YGa3O6 (R3, No. 146), -3% biaxial strain in the (0001) plane by MACE-MPA-0 (machine-learned potential) -> V/N 10.7 Å³ per atom
δ-hafnium(III) nitride by MS2 -> V/N 11.5 Å³ per atom; vs experimental value: volume 11.53 Å³/atom (diffraction)
ordered Sn0.4Ge0.3Si0.3 (Imm2, No. 44), +0.75% uniaxial strain along [001] by GFN1-xTB (tight binding) -> V/N 26.8 Å³ per atom
Rb8GaNbO8 (C2/m, No. 12) by SevenNet-l3i5 (machine-learned potential) -> V/N 23.3 Å³ per atom
Ti2NbN3 (Pmmn, No. 59) by PET-MAD-S 1.6 (machine-learned potential) -> V/N 9.9 Å³ per atom
LiAg2Sn (P42/mmc, No. 131) by DFT-r2SCAN -> V/N 18.3 Å³ per atom; vs experimental value: LiAg2Sn (Fm-3m): volume 17.90 Å³/atom (293 K, diffraction)
Tl2OsCl3Br3 (Fmm2, No. 42) by MACE-MPA-0 (machine-learned potential) -> V/N 31.1 Å³ per atom
Ca2TiMnO6 (P4/mmm) by DFT-PBE (remark: not the ground state) -> V/N 11.2 Å³ per atom
CaMg2PBi (P3m1) by DFT-PBEsol -> V/N 25.1 Å³ per atom
ordered Ga0.5Al0.5N (P3m1, No. 156), at 0.5 GPa by vdW-DF2 -> V/N 11.8 Å³ per atom
AuHgSn8 (C222, No. 21) by DFT-PBE -> V/N 27.3 Å³ per atom
LiPt3 (Pm-3m, No. 221) by MACE-MPA-0 (machine-learned potential) -> V/N 14.4 Å³ per atom